BeSe (P63/mmc) by HSE06 => enthalpy of formation -0.4 eV/atom
tetragonal HfTeW (#129) by r2SCAN+rVV10 => enthalpy of formation -0.3 eV/atom
orthorhombic As2Se2SrTe8 (#20) by HSEsol => volume 32 Å^3/atom
orthorhombic CaINZn (#61), temperature: 300 by Boltzmann equation in PET-MAD, on a structure that the potential relaxed and DFT didn't => isotropic average of the lattice thermal conductivity κ_l at room temperature from MLP-based BTE calculations 0.87 W/m-K, lattice thermal conductivity along the most conductive direction at room temperature from the Boltzmann transport equation with a machine-learned potential 1.31 W/m-K, MLIP-BTE phonon thermal conductivity at room temperature, minimised over all directions 0.56 W/m-K, max-to-min anisotropy ratio of the phonon thermal conductivity at room temperature from BTE calculations with a machine-learned force field 2.36, isotropic average of κ_l at room temperature in the absence of isotopic disorder (MLFF-based Boltzmann transport calculation) 0.89 W/m-K, MLIP-BTE average phonon linewidth normalized by frequency at room temperature 4.79 %
PtAu2Al6 (Immm), wavelength: 633, thickness: 10 by PBEsol, for the best-conducting or the mean polarisation => lowest plasmon energy for the electric field along the most conductive direction or averaged over directions 2.34 eV
WSe2 (R3m), (0001) surface by r2SCAN+rVV10 => specific surface energy 0.2 J m-2
hexagonal PSi (#194) by G0W0 from r2SCAN => min. E_g^dir (G0W0, r2SCAN start) 2.71 eV, smallest vertical gap minus band gap by single-shot GW on r2SCAN orbitals 1.20 eV; vs observed: PSi (Cmc21): band gap 1.71 eV
hexagonal Ca3Mg6Si3Sn2 (#176) by r2SCAN => bulk elastic modulus 52 GPa